monoclinic hafnium(IV) oxide, Cr_Hf center, charge +2, spin 1, about C1 symmetry, nucleus: Hf with 7 O at 2.03 to 2.24 Å, 3.08 Å from the atom with the most spin; DD-PBE0 on HSE06 geometries (remark: a lower, rearranged state exists); Voronoi spin population of the atom 0.006 electrons
zinc-blende BP in F-43m; rev-vdW-DF2; volume 11.7 A^3/atom [experimental value: volume = 11.68 Å³/atom (diffraction)]